DFT results

We ran WC on Pb₂SiC [#8] and found that its DOS within ~0.2 eV of EF is 0.364 states/eV per atom. We ran r2SCAN+rVV10 on Pb₄Sb₂S₅Te₂ [#166] (uniaxial [1-100] strain of -0.8%) and found that its directionally averaged hole effective mass (harmonic mean) is 0.136 m_0, its elastic strain energy is 0.378 meV per atom and its σ_uniaxial (tensile > 0) is -0.562 GPa. We ran PBE on PdCoSi₂ [#4] (+1.6% equibiaxial strain in (001)) and found that its DOS within ~0.2 eV of EF is 0.447 states/eV per atom, its elastic strain energy is 3.767 meV per atom and its mean in-plane stress σ∥ (positive = tensile) is 2.937 GPa. When rock-salt lithium chloride [#225] is calculated with PBEsol, the B0 is 35 GPa. When it is measured, the bulk modulus is 35.4 GPa (4.2 K). We ran GLLB-SC on ordered Hf₀.₅Zr₀.₅O₂ [#7] (+3% equibiaxial strain in (001)) (remark: doubtful) and found that its electron effective mass m* is 1.79 m_0. When PbMn2SeTe2 [Imm2] (on the lattice of PbMg2SeTe2) is calculated with r2SCAN, the magnetic moment is 1.67 Bohr magnetons per atom. When SnZrMg₂O₆ [#225] is calculated with MACE-MPA-0 (machine-learned potential), the V/N is 13.5 Å³/atom. When RuCrO₃ [#161] is calculated with PBE (remark: not the ground state; doubtful: the gap is so narrow that the bands may be crossed or inverted), the calculated minimum direct band gap is 0.232 eV. When CrPdO₂ [#12] (uniaxial [010] strain of +3%) is calculated with LDA, the DOS within ~0.4 eV of EF is 0.321 states/eV per atom, the largest atomic spin magnetic moment is 2.002 μB, the elastic strain energy is 7.000 meV per atom and the σ_uniaxial (tensile > 0) is 7.073 GPa. When CrPdO2 (R-3m) is measured, the ordered moment is 2.2 μB (for Cr, at 2 K, by neutron diffraction, on a single crystal). When ordered Mg₀.₂₅Cd₀.₅Zn₀.₂₅O [#156] (+2.4% equibiaxial strain in (10-10)) is calculated with HSE06 (remark: doubtful: the step to a band edge, which was taken from another method's bands, may not hold here), the calculated Eg is 1.41 eV. We ran PBE on CoFe₇ [#65] (under +2.4% shear between [010] and [001]) and found that its mean nearest-neighbor separation is 2.457 Å, its shortest Co–X distance (X in the first shell) is 2.450 Å and its maximum distance from Co to its first-shell neighbors is 2.464 Å. When Sn₂VS₆ [#164] (uniaxial [11-20] strain of -3%) is calculated with LDA, the DOS within ~0.2 eV of EF is 0.253 states/eV per atom, the spin polarization around the Fermi energy is 85.75 % and the largest atomic spin magnetic moment is 1.330 μB. We ran PBEsol on CsCl-type HgLa [#221] and found that its V/N is 28.3 Å³/atom. When it is measured, the volume is 28.25 Å³/atom (diffraction). When Al2B2N3P [Cm] is calculated with LDA, the formation energy is -0.87 eV/atom. We ran PET-MAD-S 1.6 (machine-learned potential) on YPdIn [F-43m] and found that its formation energy is -0.76 eV/atom. We ran LDA on Ti2ZrS6 [P-3m1] and found that its Hill shear modulus is 35.03 GPa, its Hill Young's modulus EH is 84.39 GPa, its c11 is 145.5 GPa, its c12 is 27.41 GPa, its c13 is 13.47 GPa and its c33 is 64.82 GPa. When VTaS₅ [#107] is calculated with LDA, the formation energy is -0.55 eV/atom. We ran PBEsol on NbTaO₅ [#11] (under +1.5% shear between [001] and [010]) and found that its calculated minimum direct band gap is 2.725 eV. We ran rSCAN on ordered Hf₀.₂₅Ti₀.₇₅Si₀.₇₅Ge₀.₂₅ [#6] and found that its calculated Eg is 0.00 eV. We ran PET-OMAD-S+D3(BJ) (machine-learned potential) on AlBNAs [#187] (at 3 gigapascals) and found that its V/N is 13.5 Å³/atom. We ran LDA on GaAl2Sb3 [I-4m2] (remark: without LO-TO splitting) and found that its maximum zone-center phonon frequency (no LO-TO splitting) is 343 1/cm. When ordered Ga₀.₅In₀.₅As₀.₅Sb₀.₅ [#160] is calculated with PBE (remark: without LO-TO splitting), the maximum zone-center phonon frequency (no LO-TO splitting) is 211 1/cm. When yttrium nickel borocarbide [#139] (-2% equibiaxial strain in (001)) is calculated with PBEsol, the DOS within ~0.2 eV of EF is 0.497 states/eV per atom. We ran SevenNet-0 (machine-learned potential) on 2H-carborundum (at 10 gigapascals) and found that its V/N is 10.1 Å³/atom. Experiment gives SiC (P63mc) at ambient pressure a volume of 10.34 Å³/atom (diffraction). When Ta2ZrCN2 [Cm] is calculated with vdW-DF, the DOS within ~0.4 eV of EF is 0.427 states/eV per atom. When nickel monoboride [#194] (+1% equibiaxial strain in (0001)) is calculated with PET-OMat-S (machine-learned potential) (remark: without LO-TO splitting), the maximum zone-center phonon frequency (no LO-TO splitting) is 1143 1/cm. When CoTi₃Si₈ [#221] (in the unit cell of CoNi₃Si₈) is calculated with PBE, the mean nearest-neighbor separation is 2.209 Å and the mean bond length between the Ti site and its 8 nearest neighbours is 2.416 Å. When In₂AsN [#115] (-2% equibiaxial strain in (001)) is calculated with PET-MAD-S 1.6 (machine-learned potential), the elastic strain energy is 5.675 meV per atom and the mean in-plane stress σ∥ (positive = tensile) is -2.158 GPa. When ZrGeO4 [Cmmm] is calculated with vdW-DF-cx (remark: doubtful: it includes the strain energy of another functional's geometry), the formation energy is -2.57 eV/atom. When ScPb2TaO6 [Amm2] (+2% biaxial strain in the (001) plane) is calculated with PET-OMat-S (machine-learned potential), the elastic strain energy is 8.321 meV per atom and the mean in-plane stress σ∥ (positive = tensile) is 4.556 GPa. We ran LDA on hafnium metal [#225] and found that its density of states at the Fermi energy is 1.429 states/eV per atom and its average vF is 4.891 10⁵ m/s. We ran HSEsol on ordered Hf₀.₂₅Ti₀.₇₅O₂ [#156] and found that its calculated minimum direct band gap is 4.902 eV.